- CoRu2Sb (P4/mmm): AM05 (remark: not the ground state) calculated bandgap 0.00 eV
- BaCa2Zn2In2 (R-3m): DFT-HSE06 calculated bandgap 0.00 eV
- Ti6TlInN2 (P4/mmm), 1 + 1 superlattice: r2SCAN-L calculated bandgap 0.00 eV
- HfFeAg4 (F-43m): DFT-r2SCAN calculated bandgap 0.00 eV
- Sc8FeRuCo2 (P21212), superlattice period 2 + 2: DFT-HSE06 calculated bandgap 0.00 eV
- InGaPSb (P2221): r2SCAN+D3(BJ) (remark: doubtful: the gap is so narrow that the bands may be crossed or inverted) calculated bandgap 0.14 eV
- Ca2ZrSiO6 (P4/mmm), superlattice period 1 + 1: SOGGA11-X calculated bandgap 7.47 eV
- Rb2Al2AsP (P2/m), 1 + 1 superlattice: DFT-HSE06 calculated bandgap 1.10 eV
- Hf3Zr3Ge2N (P-31m), superlattice period 2 + 2: DFT-HSE06 calculated bandgap 0.00 eV
- Hf2GaC (R-3m): DFT-PBEsol calculated bandgap 0.00 eV
- YLuH2ClI3 (P3m1), superlattice period 1 + 1: Hartree-Fock calculated bandgap 10.25 eV
- V2SiGeO4 (R-3m), superlattice period 1 + 1: BEEF-vdW calculated bandgap 0.00 eV
- Zr8Rh2FeNi (P422), superlattice period 1 + 1: DFT-HSE06 calculated bandgap 0.00 eV
- Nb2C (P-3m1): DFT (LDA) calculated bandgap 0.00 eV; vs lab value: NbC0.5 (alloy, orthorhombic): band gap = 0 eV (a metal, no gap)
- W2IrPt (Pmm2), 1 + 1 superlattice: LAK calculated bandgap 0.00 eV
- TiN (P-62m): DFT-r2SCAN calculated bandgap 0.00 eV; vs lab value: TiN (phase not stated): band gap = 0 eV (metallic, no gap)
- AuCuAgS2 (Pmmn), superlattice period 2 + 2: AM05 calculated bandgap 0.00 eV
- β-cristobalite SiO2 (I-42d): DFT-r2SCAN calculated bandgap 6.53 eV; vs lab value: SiO2 (quartz, P3121): band gap = 9.0 eV (approximate)
- ordered Zr0.5Ti0.5O2 (Pmn21), superlattice period 2 + 2: DFT-HSE06 calculated bandgap 4.25 eV; vs lab value: Zr0.5Ti0.5O2 (alloy, Pbcn): band gap = 3.65 eV (diffuse reflectance at room temperature)
- HfTi6In (P-6m2): DFT-HSE06 calculated bandgap 0.00 eV
- TaRh (P4/mmm): DFT-r2SCAN calculated bandgap 0.00 eV; vs lab value: TaRh (phase not stated): band gap = 0 eV (a metal, no gap)
- HfTiCo2B6 (C2/m), superlattice period 2 + 2: HISS calculated bandgap 0.00 eV
- Mg2Cd2SSe3 (Cm): DFT-r2SCAN calculated bandgap 1.94 eV
- Mn2FeAl (P4/mmm): DFT-HSE06 calculated bandgap 0.00 eV